ordered Mo₀.₈₇₅W₀.₁₂₅ [Im-3m, No. 229]
functional: SevenNet-0 (machine-learned potential)
volume: 16.0 Å³/atom

selenium [P3₁21, No. 152]
functional: PBE+D3(BJ)
volume: 24.4 Å³/atom
lab value: volume = 27.10 Å³/atom (diffraction)

simple cubic antimony
functional: DFT (PBE)
volume: 29.9 Å³/atom
lab value: volume = 31.55 Å³/atom (diffraction)

CsCl-type TiPt, external pressure of 9 GPa
functional: DFT (PBE)
volume: 15.3 Å³/atom
lab value: TiPt (Pm-3m) at ambient pressure: volume = 16.26 Å³/atom (diffraction)

Li2SnMoO6 [R-3]
functional: DFT-LDA
volume: 10.2 Å³/atom

Ti2RuSeS2 [C2]
functional: PET-OMat-S (machine-learned potential)
volume: 15.7 Å³/atom

InGa3AlP5 [R3m], +1.5% biaxial strain in the (0001) plane
functional: PET-OMat-S (machine-learned potential)
volume: 22.4 Å³/atom

Co₂Pt₃Al₅ [Cmmm, No. 65]
functional: DFT (PBEsol)
volume: 13.2 Å³/atom

YRu₂P₂ [I4/mmm, No. 139], uniaxially strained by -1% along [001]
functional: DFT (PBEsol)
volume: 15.2 Å³/atom

Cd₂HgF₆ [P-3m1, No. 164]
functional: MACE-MPA-0 (machine-learned potential)
volume: 14.3 Å³/atom

ZrTaNb₂N₄ [P3m1, No. 156]
functional: DFT (PBEsol)
volume: 11.0 Å³/atom

ordered Ge₀.₅Si₂.₅N₄ [F-43m, No. 216]
functional: MACE-MPA-0 (machine-learned potential)
volume: 8.7 Å³/atom